First-principles data

OFR2 run on HfAu4Zn (space group F-43m, no. 216), on the lattice of HfCu4Zn finished: computed bandgap energy = 0.00 eV
SevenNet-l3i5 (machine-learned potential) run on TiCoSi (space group F-43m, no. 216) finished: bulk elastic modulus = 191 GPa
GGA-PBEsol run on Al2TaC2 (space group C2/m), C2/m order finished: computed bandgap energy = 0.00 eV
vdW-DF run on Ba2AuSe2Br (space group R-3m, no. 166) (remark: doubtful) finished: orientationally averaged effective hole mass (harmonic average) = 2.157 m_0
GGA-PBEsol run on Cd2Zr3O8 (space group C2/m) finished: computed bandgap energy = 3.18 eV
MGGAC run on C7H7NO2S4 (space group P2_1/c, no. 14) finished: conduction-band effective mass = 3.22 m_0
r²SCAN run on Zr3IrCoNiAl3 (space group P-62m, no. 189) finished: DOS near EF (about ±0.4 eV) = 0.480 states/eV per atom, ΔE relative to the P-6 configuration = 0.372 meV/atom
GGA-PBEsol run on ordered Ba0.25Ca0.75O (space group Cmmm, no. 65) finished: conduction-band effective mass = 0.55 m_0
PET-OMAD-S (machine-learned potential) run on Ti3Al7 (space group C2/m), -1.2% biaxial strain in the (001) plane finished: elastic strain energy = 3.198 meV/atom, mean in-plane stress (negative in compression) = -2.794 GPa
GGA-PBEsol run on InAlB2N4 (space group I-42m) finished: C33 = 454.7 GPa, C44 = 158.4 GPa, isotropic Poisson ratio (VRH) = 0.254, theoretical Vickers hardness (Hv, empirical model) = 21.43 GPa, longitudinal sound velocity vl (polycrystalline) = 9.207 km s⁻¹, polycrystalline transverse sound velocity = 5.286 km s⁻¹
MACE-MPA-0 (machine-learned potential) run on anatase TiO2, -1.5% uniaxial strain along [100] finished: cell volume per atom = 11.8 Å^3/atom [observed: unstrained TiO2 (I41/amd): volume 11.36 Å³/atom (diffraction)]
RPA@r2SCAN run on alpha-AgGaO2 (space group R-3m, no. 166) finished: formation energy per atom = -1.43 eV atom⁻¹
GGA-PBEsol run on Co3B2 (space group Imma, no. 74), on the lattice of Ir3B2 finished: net magnetic moment μ = 0.32 μB per atom
HSE run on TaRu2In (space group Fm-3m, no. 225), +6.75% shear strain between [110] and [001] (remark: doubtful: the average over energy may be far from the value at the Fermi level itself, and can even change the other way) finished: DOS near EF (about ±0.2 eV) = 0.033 states/eV per atom
LDA run on Kr (space group Fm-3m, no. 225), at 4 GPa finished: cell volume per atom = 29.4 Å^3/atom
MS-PBEl run on Si2H8N2 (space group P2_1/c, no. 14) (remark: doubtful) finished: orientationally averaged effective hole mass (harmonic average) = 4.157 m_0
r²SCAN run on Ga3AlN3As (space group Pm, no. 6) finished: As-site bond length averaged over the 4 nearest neighbours = 2.306 Å
PET-MAD-S 1.6 (machine-learned potential) run on CsRbMg2Bi2 (space group P4mm) finished: Voigt–Reuss–Hill shear modulus = 12.43 GPa, E_VRH = 30.48 GPa, C11 = 43.99 GPa, C12 = 5.66 GPa, C13 = 10.81 GPa, C33 = 26.74 GPa
HSE run on GdCoPb5 (space group P4/mmm, no. 123) finished: computed bandgap energy = 0.00 eV
r²SCAN run on Na3Li3Zn2NiO6 (space group P31m) (remark: doubtful: the average over energy may be far from the value at the Fermi level itself, and can even change the other way) finished: DOS near EF (about ±0.4 eV) = 0.185 states/eV per atom
GGA-PBEsol run on RhCu3Al3 (space group R3m, no. 160) finished: cell volume per atom = 13.2 Å^3/atom
GGA-PBEsol run on Mg3Zn4Se7 (space group R3m, no. 160) (remark: without LO-TO splitting) finished: top zone-centre optical mode = 334 cm⁻¹
GGA-PBEsol run on Co4Ga3Pb (space group P4/mmm, no. 123) finished: formation energy per atom = -0.06 eV atom⁻¹
rev-vdW-DF2 run on ZnCN2 (space group R-3m), -1% uniaxial strain along [1-100] finished: elastic strain energy = 0.408 meV/atom, longitudinal stress in uniaxial tension (+) or compression (−) = -1.135 GPa
GGA-PBEsol run on RbNbI5Cl (space group P1, no. 1) (remark: doubtful) finished: conduction-band effective mass = 1.08 m_0
r²SCAN run on Li2RaPbSe4 (space group I-42m) finished: formation energy per atom = -1.23 eV atom⁻¹
r2SCAN+rVV10 run on SnGe2Br6 (space group C2/m, no. 12) finished: formation energy per atom = -0.83 eV atom⁻¹
MACE-MPA-0 (machine-learned potential) run on Ba3Sc2Cu2O5S2 (space group I4/mmm, no. 139), +0.5% biaxial strain in the (110) plane finished: cell volume per atom = 17.1 Å^3/atom
rev-vdW-DF2 run on CrAs2Se6 (space group R3, no. 146), +2.4% biaxial strain in the (0001) plane finished: DOS near EF (about ±0.2 eV) = 0.460 states/eV per atom, spin polarization around the Fermi energy = 89.70 %, max. atomic spin moment ms = 2.386 μ_B, elastic strain energy = 4.243 meV/atom, mean in-plane stress (negative in compression) = 1.155 GPa
r²SCAN run on Ni2CoCuIn2 (space group P3m1), -3% biaxial strain in the (0001) plane finished: DOS near EF (about ±0.2 eV) = 0.431 states/eV per atom, spin polarization around the Fermi energy = -11.84 %, max. atomic spin moment ms = 1.419 μ_B
MACE-MPA-0 (machine-learned potential) run on U3Si (space group I4/mmm) finished: formation energy per atom = -0.23 eV atom⁻¹ [observed: U3Si (I4/mcm): formation enthalpy -100 kJ/mol, or -0.27 eV/atom (fluorine bomb calorimetry)]
HISS+SOC run on YNi2B2 (space group Fddd) finished: DOS near EF (about ±0.2 eV) = 0.345 states/eV per atom